Simulation summary

Ge$_{5}$C$_{3}$ in Cm, (001) biaxial strain, ε$_{∥}$ = +2%, ε$_{⊥}$ = 0 by DFT-HSE06 -> calculated bandgap energy 0.00 eV
hexagonal Gd2O3 in P-3m1, -3.6% biaxial strain in the (10-10) plane, other dimensions held by DFT-PBEsol (remark: without LO-TO splitting) -> highest optical phonon frequency at Γ 520 1/cm; vs lab value: unstrained Gd2O3 (Ia-3): highest zone-centre phonon = 569 cm⁻¹ (powder, Raman)
Mo$_{3}$Ni$_{2}$ in C2/m by DFT-HSE06 -> ΔH$_{f}$ 0.10 eV atom⁻¹
ordered In$_{0.5}$Ga$_{0.5}$Sb$_{0.75}$As$_{0.25}$ in P3m1 by DFT-PBEsol -> bulk modulus B$_{0}$ 48 GPa
HgSnS2 in P63mc by r2SCAN+rVV10 -> electron band mass 0.27 m0
BaPt$_{3}$Ag$_{2}$ in P6/mmm by HSEsol -> average DOS within approximately ±0.2 eV of the Fermi level 0.245 states/eV per atom
Ba$_{3}$In$_{2}$As$_{4}$ in C2/c by HLE17 -> hole conductivity effective mass (directional harmonic mean) 0.429 m0
NaAg$_{2}$BiCl$_{6}$ in R3 by evGW@r2SCAN -> calculated bandgap energy 5.50 eV
Zn$_{6}$Se$_{5}$S in P31m by PET-OMat-S (machine-learned potential) -> ΔH$_{f}$ -0.72 eV atom⁻¹
Ba$_{2}$CuZnGa$_{2}$ in P$\bar{6}$m2 by DFT-r2SCAN -> density ρ 5.430 g/cm3, mean nearest-neighbour distance 2.845 Å, a 4.345 Å, cell length c 10.16 Å, avg. NN distance at the Ga site (3 neighbors) 2.508 Å
WPtAg in P4/nmm, +2.4% biaxial strain in the (001) plane, other dimensions held by PET-OMat-S (machine-learned potential) (remark: without LO-TO splitting) -> highest optical phonon frequency at Γ 190 1/cm
Mg$_{6}$SnAl in P4/mmm by DFT-r2SCAN -> phonon-limited in-plane resistivity ρ$_{ab}$ at room temperature 7.587 uOhm cm, phonon resistivity ρ$_{ph}$ parallel to c at room temperature 8.261 uOhm cm, electron-phonon interaction constant lambda 0.381, average distance an electron travels between collisions at room temperature 14.40 nm
MoZnAl2 in I-4m2 by DFT-PBEsol -> average DOS within approximately ±0.2 eV of the Fermi level 0.139 states/eV per atom, Hill shear modulus 107.2 GPa, Young's modulus E in the Hill approximation 259.9 GPa, stiffness matrix element C11 262.4 GPa, stiffness matrix element C12 133.8 GPa, stiffness matrix element C13 66.23 GPa
BaZn$_{2}$PtAu in I4mm by DFT-PBEsol -> ΔH$_{f}$ -0.53 eV atom⁻¹
CsTlTaSI5 in Imm2 by rMS-RPBEl (remark: doubtful: it relaxed to a cell whose proportions differ from the given one's by over 8%) -> hole conductivity effective mass (directional harmonic mean) 2.575 m0
Ge$_{9}$Si$_{5}$ in R3m by DFT-r2SCAN -> lowest zone-center optical phonon frequency (negative if imaginary) 44.54 1/cm, lattice thermal conductivity at room temperature, averaged over x, y and z 47.92 W m⁻¹ K⁻¹, κ$_{L}$ (⊥ c, 300 K) 55.74 W m⁻¹ K⁻¹, phonon thermal conductivity along the c-axis at room temperature 32.27 W m⁻¹ K⁻¹, Tr(κ$_{L}$)/3 at room temperature with zero isotopic mass variance 56.44 W m⁻¹ K⁻¹
niobium(IV) sulfide (NbS$_{2}$) in R$\bar{3}$m by rVV10 -> lowest zone-center optical phonon frequency (negative if imaginary) 201.1 1/cm
Hg5SSeTe3 in Cm by DFT-PBEsol -> bulk modulus B$_{0}$ 46 GPa
Cu2HgSiSe4 in I-42m by PET-MAD-S 1.6 (machine-learned potential) -> stiffness matrix element C44 34.79 GPa, highest zone-center phonon frequency of the computed cell 393.4 1/cm, ν$_{H}$ 0.323, polycrystalline longitudinal sound velocity 3.952 km s⁻¹, polycrystalline transverse sound velocity 2.019 km s⁻¹, Debye characteristic temperature from elastic data 238.3 K
ordered Si$_{0.5}$Ge$_{0.5}$O$_{2}$ in P1, (100) biaxial strain, ε$_{∥}$ = +1%, ε$_{⊥}$ = 0 by HSE06+BSE -> E$_{b}$ (lowest direct exciton) 1.223 eV, first bright exciton energy E$_{X}$ 5.355 eV, refractive index at 589 nm including excitonic effects 1.698
IrNiIn$_{4}$ in P4/mmm by DFT-HSE06 (remark: without LO-TO splitting) -> highest optical phonon frequency at Γ 177 1/cm
Sc$_{2}$Pd$_{2}$PBiO$_{2}$ in P4mm by DFT-PBEsol -> average DOS within approximately ±0.2 eV of the Fermi level 0.603 states/eV per atom, Hill shear modulus 11.08 GPa, Young's modulus E in the Hill approximation 31.70 GPa, stiffness matrix element C11 102.3 GPa, stiffness matrix element C12 91.82 GPa, stiffness matrix element C13 56.49 GPa
scandium orthotantalate (ScTaO$_{4}$) in I4$_{1}$md, at the lattice parameters of GaTaO$_{4}$ by MN12-SX -> calculated bandgap energy 5.25 eV
LaLu$_{5}$Bi$_{2}$O$_{6}$ in Cm by DFT-HSE06 -> cell volume per atom 18.5 Å³/atom